crystal  symmetry  system  functional  remark  result  measured
NbMoS4  -  2D form, +2% uniaxial strain in its plane, at right angles to a shortest lattice vector  DFT-PBEsol  -  density of states within about 0.2 eV of the Fermi level 0.474 states/eV per atom; energy relative to the unstrained cell 3.944 meV/atom; uniaxial stress, positive in tension 2.217 N/m  -
YSiGeNbO8  I-4m2  -  DFT-PBEsol  -  calculated smallest direct gap 3.148 eV  -
CaAg2O2  I41/amd  -  MACE-MPA-0 (machine-learned potential)  -  lowest optical phonon at the zone centre (negative if imaginary) -122.7 cm⁻¹  -
B27 titanium monosilicide  -  +1.6% uniaxial strain along [010]  AM05  -  volume 14.6 Å³ per atom  -
Zn2SeS  P3m1  +1% uniaxial strain along [11-20]  PET-OMat-S (machine-learned potential)  -  energy relative to the unstrained cell 0.558 meV/atom; uniaxial stress, positive in tension 0.802 GPa  -
SrAl2SnO6  R32  -  MACE-MPA-0+D3(BJ) (machine-learned potential)  without LO-TO splitting  highest zone-center phonon frequency 776 cm⁻¹  -
Pt2PdNiSi4  Pm  -  PW91  -  density of states within about 0.2 eV of the Fermi level 0.298 states/eV per atom  -
α-manganese telluride  P63/mmc  +0.8% biaxial strain in the (0001) plane  SevenNet-0 (machine-learned potential)  doubtful: it relaxed to a cell whose proportions differ from the given one's by over 8%  volume 23.1 Å³ per atom  unstrained MnTe (P63/mmc): volume 24.89 Å³/atom (diffraction)
CsScMn2F10  Pmma  -  PBE+U  -  net magnetic moment 0.57 μB per atom  -
PbCd3Se2Te2  Pm  -  DFT-PBE  -  formation energy -0.47 eV per atom  -
HgGaS2  P-6m2  -  PBE+D3(BJ)  -  calculated band gap 0.00 eV  -
Nb2S3Se  -  sheet  DFT (r2SCAN)  -  density of states within about 0.2 eV of the Fermi level 0.760 states/eV per atom  -
tungsten disulfide  -  2D form, -2% biaxial strain in its plane  DFT-PBE  -  mean distance to the nearest neighbour 2.418 Å; height between the outermost atoms 3.525 Å; shortest distance from W to its first shell of neighbours 2.398 Å; longest distance from W to its first shell of neighbours 2.741 Å  -
RbFe2S3  Cmcm  +0.8% uniaxial strain along [100]  DFT-PBE  -  volume 23.0 Å³ per atom  unstrained RbFe2S3 (Cmcm): volume 23.52 Å³/atom (diffraction)
PbSiC2  I-42d  on the lattice of SnSiC2  PET-MAD-S 1.6 (machine-learned potential)  -  elastic constant C44 152.6 GPa; Poisson's ratio (Hill average) 0.285; longitudinal speed of sound in a polycrystal 6.548 km/s; transverse speed of sound in a polycrystal 3.589 km/s; elastic Debye temperature 507.2 K  -
sodium bromide  F-43m  -  DFT-PBE  without LO-TO splitting  highest zone-center phonon frequency 153 cm⁻¹  NaBr (Fm-3m): highest zone-centre phonon 135 cm⁻¹ (film, far-infrared transmission)
Mg2GeO4  P-3m1  +0.8% uniaxial strain along [11-20]  rigid-ion Morse (force field)  -  energy relative to the unstrained cell 0.202 meV/atom; uniaxial stress, positive in tension 0.705 GPa  -
Sr2PbTiO6  I4/m  -  DFT-PBEsol  -  density 6.633 g/cm³; mean distance to the nearest neighbour 2.099 Å; lattice constant a 5.659 Å; lattice constant c 8.227 Å; mean distance from the Pb site to its 6 nearest neighbours 2.152 Å  -
YScN2  P4/mmm  -  RPBE  -  formation energy -1.79 eV per atom  -
WMo3N4  Pmm2  -  DFT-PBEsol  -  density of states within about 0.4 eV of the Fermi level 0.536 states/eV per atom; energy relative to the Fmm2 order -0.413 meV/atom  -
Lu3La3Ga2O10  Fmm2  -  DFT-PBEsol  -  hole mass (harmonic mean over directions) 0.965 m_e  -
Rh  Fm-3m  -  DFT-PBEsol  -  elastic constant C44 216.6 GPa; Poisson's ratio (Hill average) 0.250; longitudinal speed of sound in a polycrystal 6.499 km/s; transverse speed of sound in a polycrystal 3.751 km/s; elastic Debye temperature 520.8 K  C44 184.1 GPa (single crystal, 300 K), Poisson's ratio 0.26 (fcc), longitudinal speed of sound 6 km/s, transverse speed of sound 3470 m/s, Debye temperature 480 K (low-temperature value)
Hf3Ti5Si8  Pm  +1% biaxial strain in the (001) plane  DFT-PBE  -  longest distance from Ti to its first shell of neighbours 2.822 Å; strain normal to the (001) plane -0.519 %  -
InGa2P3  Cm  +2.25% uniaxial strain along [100]  DFT (LDA)  -  hole mass (harmonic mean over directions) 0.208 m_e; energy relative to the unstrained cell 3.907 meV/atom; uniaxial stress, positive in tension 2.629 GPa  -
lead metaantimonate  P-31m  +1.5% biaxial strain in the (11-20) plane  DFT (LDA)  -  calculated band gap 1.95 eV  unstrained PbSb2O6 (P-31m): band gap 3.54 eV (powder, UV-vis diffuse reflectance)
Fe2CoNi  P4/mmm  -2.25% uniaxial strain along [100]  r2SCAN+rVV10  -  density of states at the Fermi level 0.855 states/eV per atom; mean Fermi velocity 3.807 10⁵ m/s; spin polarisation near the Fermi level -71.04 %; largest spin moment on one atom 2.806 μB  -
mercurous bromide  I4/mmm  +2.25% shear strain between [110] and [001]  rev-vdW-DF2  -  mean electron effective mass 0.32 electron masses  -
W3Mo2C5  Cm  -  SevenNet-0 (machine-learned potential)  -  formation energy -0.09 eV per atom  -
LiPZr2O6  P4/mmm  -  DFT-PBE  -  lowest optical phonon at the zone centre (negative if imaginary) -396.9 cm⁻¹  -
face-centered cubic gold  -  -  revTPSS  -  elastic constant C44 45.30 GPa  C44 42 GPa (fcc, 298 K)
GeSi2  Cm  -  GFN1-xTB (tight binding)  -  volume 22.8 Å³ per atom  -
ZrTaF6  I4/mmm  -  DFT-PBEsol  -  formation energy -2.84 eV per atom  -